Compound & Space group & System & lab value & Functional & Remark & Total magnetic moment per atom [μ_B/atom] \\
\hline
RhNi3 & #59 & - & - & MS-B86bl & - & 0.79 \\
VSe2 & #160 & under 0.5 GPa pressure & - & HSE06+D3(BJ) & - & 0.33 \\
Co4AgRu5 & #123 & uniaxial strain ∥ [100]: +1% & - & GGA-PBEsol & doubtful & 0.40 \\
Sc2CoCrO6 & #148 & - & - & GGA-PBEsol & - & 0.30 \\
cubic CaRuO3 & #221 & - & - & r²SCAN+rVV10 & - & 0.41 \\
RbReF6 & #225 & - & - & PBEsol+SOC & - & 0.23 \\
Fe3Pd3Mn2 & #47 & - & - & LDA & not the ground state & 1.97 \\
Pt5Ni7 & #21 & - & - & GGA-PBEsol & - & 0.49 \\
Y3Co7Ni2 & #166 & - & - & r²SCAN & - & 0.83 \\
EuCu2Al3 & #191 & - & - & r²SCAN+SOC & - & 1.13 \\
InCrFCl2 & #123 & up-up-down magnetic order & - & HISS & - & 0.27 \\
Cd2NiC10N4O8H14Cl4 & #2 & - & - & BEEF-vdW & - & 0.05 \\
Rh5Fe & #123 & under 10 GPa pressure & - & rMS-RPBEl & not the ground state & 0.43 \\
BaMn2F6 & #162 & constrained to the PbMn2F6 lattice & - & r²SCAN & - & 1.11 \\
MnGeTe3 & R-3 & spins alternating (10-10) planes & - & HSE06 & - & 0.00 \\
Fe5PtPd3Ni & #99 & -1.5% (100) biaxial strain & - & SOGGA & - & 1.62 \\
Co5Al & #189 & under 8 GPa pressure & - & GGA-PBEsol & - & 1.07 \\
PdCrSe4 & P2/m & spins alternating (001) planes & - & mBEEF & - & 0.00 \\
CoFeBi2O8 & #65 & - & - & GGA-PBEsol & - & 0.35 \\
CoNiCu3 & Imm2 & - & - & r²SCAN & - & 0.43 \\
W2FeB2 & #127 & uniaxial strain ∥ [001]: +0.5% & - & TPSS & - & 0.35 \\
Mn5ZnGa4 & P4/mmm & +1.6% biaxial strain in the (001) plane & - & SOGGA11 & - & 1.17 \\
RhAgP2O8 & #12 & +3% (001) biaxial strain & - & GGA-PBEsol & - & 0.00 \\
NpBr4 & #141 & +0.75% (100) biaxial strain & - & r²SCAN & - & 0.60 \\
FePtSe & #164 & constrained to the FeNiSe lattice & - & LDA (VWN) & - & 0.89 \\
WIr3Co2 & #12 & uniaxially strained by -2.25% along [001], zero transverse strain & - & GGA-PBEsol & doubtful & 0.33 \\
UFe4B & #191 & - & - & TM & doubtful & 0.54 \\
SrRuO3 & I4/mcm & - & SrRuO3 (Pnma): net moment 0.324 μB/atom (roughly, extrapolated to 0 K, by SQUID magnetometry, on a single crystal) & GGA-PBEsol & - & 0.32 \\
NiVO4 & #12 & uniaxial strain ∥ [010]: -1.5% & - & GGA-PBEsol & - & 0.10 \\
VCu7 & #225 & - & - & MVS & - & 0.39 \\
Mn3NbZn8 & #156 & under 15 GPa pressure & - & GGA-PBEsol & - & 0.49 \\
Zr2VS2Se4 & #156 & - & - & HSE06+D3(BJ) & - & 0.11 \\